Compound & Symmetry & System & Method & Remark & Result & measured \\
\hline
BeCd2O3 & Imm2, #44 & (001) biaxial strain, ε∥ = -2.4%, ε⊥ = 0 & MACE-MPA-0+D3(BJ) (machine-learned potential) & - & lowest ω_opt(Γ) (< 0 if imaginary) 59.28 cm⁻¹ & - \\
TlHBr & Immm, #71 & - & AM05 & - & ε∞ (isotropic average) 3.830; isotropically averaged refractive index n(λ → ∞) 1.957 & - \\
fluorite-type NiSi2 & - & biaxially strained by -2.25% in the (110) plane & DFT (PBEsol) & without LO-TO splitting & highest phonon wavenumber at q = 0 (without LO–TO splitting) 367 cm⁻¹ & - \\
InPO4 & F-43m, #216 & - & DFT (PBEsol) & - & modulus of rigidity (Hill average) 11.42 GPa; Hill-averaged Young's modulus 32.96 GPa; stiffness matrix element C11 103.5 GPa; stiffness matrix element C12 92.72 GPa; stiffness matrix element C44 18.78 GPa & - \\
CaPd2AgZn2 & P-3m1, #164 & - & BEEF-vdW & - & E_f -0.45 eV per atom & - \\
Al4P2BiSb & P-4m2, #115 & - & DFT (r2SCAN) & - & effective mass of electrons 0.26 mₑ & - \\
HfTaSi & Ima2 & - & PET-OMat-S (machine-learned potential) & - & modulus of rigidity (Hill average) 102.9 GPa; Hill-averaged Young's modulus 257.0 GPa; relative total energy (P4/nmm phase taken as zero) 9.02 meV atom⁻¹; Poisson's ratio (Hill) 0.249; aggregate compressional wave velocity VP 4.981 km/s; polycrystalline shear wave velocity 2.880 km/s & - \\
MgZn3SSe3 & Pmm2, #25 & - & DFT (PBEsol) & - & E_f -0.82 eV per atom & - \\
HfVGa & Imma & - & HISS & - & calculated band-gap energy 0.00 eV & - \\
Ag4InSn & Amm2, #38 & - & BEEF-vdW & - & density of electronic states g(E) within roughly 0.4 eV on either side of the Fermi level 0.275 states/eV per atom; enthalpy of mixing ΔH_mix from the Cmcm end members Ag2In and Ag2Sn -6.974 meV atom⁻¹ & - \\
Li2BeSiTe4 & I-4, #82 & - & HISS & without LO-TO splitting & highest phonon wavenumber at q = 0 (without LO–TO splitting) 453 cm⁻¹ & - \\
HfTa2W3C6 & P4/mmm & - & hybrid DFT (HSE06) & - & E_f -0.27 eV per atom & - \\
FeIr3 & P2/m, #10 & - & hybrid DFT (HSE06) & - & volume 13.8 Å^3/atom & - \\
cassiterite (SnO2) & - & biaxially strained by -2% in the (110) plane & RS-DDH & - & calculated band-gap energy 3.76 eV & unstrained SnO2 (P42/mnm): band gap 3.6 eV (300 K, optical) \\
SnSiGe2 & R3m & - & AM05 & - & density of electronic states g(E) within roughly 0.2 eV on either side of the Fermi level 0.042 states/eV per atom & - \\
AgZn2I5 & P1, #1 & external pressure of 3 GPa & PBEsol+D3 & - & calculated band-gap energy 2.03 eV & - \\
TlGeGaF6 & P3, #143 & - & PET-MAD-S 1.6 (machine-learned potential) & - & E_f -2.44 eV per atom & - \\
Rb2CuAuC4 & Pmmm & - & AM05 & - & volume 26.7 Å^3/atom & - \\
W2Mo2S7Se & P3m1, #156 & biaxially strained by +1.5% in the (0001) plane & PET-OMAD-S+D3(BJ) (machine-learned potential) & - & volume 17.1 Å^3/atom & - \\
K2TiTeO6 & Fm-3m, #225 & - & DFT (PBEsol) & - & volume 12.0 Å^3/atom & - \\
P2O2S & P-3m1 & - & DFT (r2SCAN) & without LO-TO splitting & highest phonon wavenumber at q = 0 (without LO–TO splitting) 1221 cm⁻¹ & - \\
Pb2CdSnSe4 & R3m, #160 & +1.6% strain along the [0001] axis, no transverse cell relaxation & DD-PBE0 & - & calculated Eg^dir 0.699 eV & - \\
Ga2Al4N5As & Cm, #8 & - & DFT (r2SCAN) & - & volume 12.3 Å^3/atom & - \\
KCsLiVTe4 & I-4 & - & DFT (LDA) & - & volume 35.1 Å^3/atom & - \\
Ga2AlB2Sb5 & R3m & - & DFT (PBEsol) & - & incompressibility 64 GPa & - \\
TiMoSi3C5 & P3m1, #156 & biaxially strained by -1% in the (0001) plane & PET-OMat-S (machine-learned potential) & - & volume 11.4 Å^3/atom & - \\
LaAuAs & P63/mmc & - & PET-MAD-S 1.6 (machine-learned potential) & - & modulus of rigidity (Hill average) 25.55 GPa; Hill-averaged Young's modulus 68.39 GPa; stiffness matrix element C11 105.4 GPa; stiffness matrix element C12 63.97 GPa; stiffness matrix element C13 51.36 GPa; stiffness matrix element C33 94.06 GPa & - \\
IrSnSe4 & C2/m, #12 & biaxially strained by +1.6% in the (100) plane & rVV10 & - & lowest ω_opt(Γ) (< 0 if imaginary) 58.57 cm⁻¹ & - \\
ordered Hf0.25Zr0.75C & Pm-3m, #221 & lattice fixed to that of HfNb3C4 & OFR2 & - & calculated band-gap energy 0.00 eV & - \\
V3TiC2Ge2 & P3m1, #156 & - & r2SCAN+SOC & - & E_f -0.65 eV per atom & - \\
SrSn4Se5 & Immm, #71 & -2% uniaxial strain parallel to [010] & PET-OMAD-S (machine-learned potential) & - & lowest ω_opt(Γ) (< 0 if imaginary) 39.08 cm⁻¹ & - \\
Nb2PtAu & P4/mmm, #123 & - & PET-OMat-S (machine-learned potential) & - & E_f -0.35 eV per atom & - \\